Calculated properties

revPBE gives LaVI5O16 [P21/c] a net magnetic moment of 0.04 μB/atom. CAM-B3LYP predicts that B3 Ba6 S12 Sb1 [No. 14] (on the r2SCAN+rVV10 structure) has a theoretical least direct gap of 6.22 eV. PBEsol predicts that Fe2TiO4 [Imma] (remark: in the model cell's axes, which needn't be the real crystal's) has an elastic constant C11 of 217 GPa, an elastic constant C12 of 134 GPa, an elastic constant C13 of 143 GPa, an elastic constant C33 of 228 GPa, an elastic constant C44 of 42.3 GPa and an elastic constant C66 of 30.8 GPa. vdW-DF-cx predicts that WOF4 [P-1] has a formation energy of -2.62 eV/atom. Experimentally, WOF4 (C2/m) has a formation enthalpy of -1500 kJ/mol, or -2.591 eV/atom (alkaline hydrolysis calorimetry). HSE06 predicts that monoclinic Sr₂CaWO₆ has a theoretical band gap of 4.69 eV. In the lab, it shows a band gap of 3.51 eV (double perovskite, powder, optical gap quoted from earlier work). r2SCANh predicts that I5 Nb1 [No. 2] has a theoretical band gap of 1.55 eV. When I5 Nb1 (phase not stated) is measured, the band gap is 1.0 eV. HSEsol predicts that perovskite KMgF3 [Pm-3m] has an electronic permittivity of 2.01. As measured, KMgF3 (Pm-3m) has an electronic permittivity of 1.85 (single crystal, infrared reflectivity at room temperature). RPBE gives FeB-type HfSi a formation energy of -0.78 eV/atom. In the lab, it shows a formation enthalpy of -0.73719 eV/atom. r2SCAN gives orthorhombic InVO₄ a bulk modulus of 88 GPa. In the lab, it shows a bulk modulus of 69 GPa (powder, synchrotron X-ray diffraction in a diamond-anvil cell). AM05 gives Ga4 Mn1 [No. 229] a formation energy of -0.19 eV/atom. PBE+D3 gives Ca1 Zn2 [No. 74] a volume of 20.1 Å³/atom. PBE0 predicts that Bi2 Ca1 [No. 63] has a Debye temperature of 150 K. Experiment gives it a Debye temperature of 157 K (orthorhombic ZrSi2 type, single crystal, calorimetric, low-temperature specific heat in 500 Oe).